β-Be3N2: calculated and measured properties

Lattice constant a
- calculated, HSE: 2.828 Å
- calculated, r²SCAN: 2.836 Å
- expt.: 2.841 Å (hexagonal high-temperature form)
- expt.: 2.841 Å (diffraction)

Formation energy
- calculated, the RPA on formation and cohesion (on r²SCAN's orbitals): -1.19 eV/atom
- calculated, HSE: -1.122 eV/atom
- calculated, rev-vdW-DF2: -1.18 eV/atom
- calculated, MACE-MPA-0 (machine-learned potential): -1.089 eV/atom
- calculated, GGA-PBEsol: -1.125 eV/atom
- calculated, r²SCANh: -1.203 eV/atom
- calculated, PET-OMat-S (machine-learned potential): -1.103 eV/atom
- calculated, GGA-PBE: -1.024 eV/atom
- calculated, r²SCAN: -1.188 eV/atom
- calculated, r²SCAN+rVV10: -1.229 eV/atom
- calculated, r²SCAN+D3(BJ)-ATM: -1.215 eV/atom
- calculated, PBEsol+D3(BJ): -1.127 eV/atom
- expt.: -571.1 kJ/mol, or -1.184 eV/atom (formation enthalpy, hexagonal, 298.15 K)

Density
- calculated, r²SCAN+rVV10: 2.71 g/cm³
- calculated, r²SCANh: 2.71 g/cm³
- calculated, GGA-PBE: 2.66 g/cm³
- calculated, rev-vdW-DF2: 2.67 g/cm³
- calculated, HSE: 2.72 g/cm³
- calculated, r²SCAN: 2.7 g/cm³
- expt.: 2.71 g/cm³ (β, hexagonal, theoretical (X-ray) density)
- expt.: 2.696 g/cm³ (β, pycnometric)

Lattice constant c
- calculated, r²SCAN: 9.728 Å
- calculated, HSE: 9.698 Å
- expt.: 9.693 Å (diffraction)